Computed values

- wurtzite ZnTe (space group P63mc), -1% uniaxial strain along [11-20]: r2SCAN meta-GGA volume 28.4 Å³/atom; vs measured: unstrained ZnTe (P63mc): volume = 27.59 Å³/atom (diffraction)